DFT results

compound  space group  case  measured  method  remark  calculated energy gap [eV]
AgBiSTe  No. 160  -  -  PBEsol  -  0.25
AlBAs2  No. 115  +1% biaxial strain in the (001) plane, other dimensions held  -  RS-DDH  -  1.20
Mg3Ti2Ru  No. 123  -  -  optB88-vdW  -  0.00
La2Cu3Ge  Pmm2  -  -  PBEsol  -  0.00
Ta3Cu  No. 65  -  -  HSE06  -  0.00
cubic SrF2  No. 225  started as fluorite  -  DD-r²SCANH  -  12.10
TiZr2S2Se4  No. 12  +0.75% biaxial strain in the (010) plane  -  LDA  doubtful: the gap is so narrow that the bands may be crossed or inverted  0.05
hexagonal GaTe  -  -  GaTe (P63/mmc): smallest direct gap = 1.45 eV (film, optical transmission)  r²SCAN+D3(BJ)-ATM  -  0.80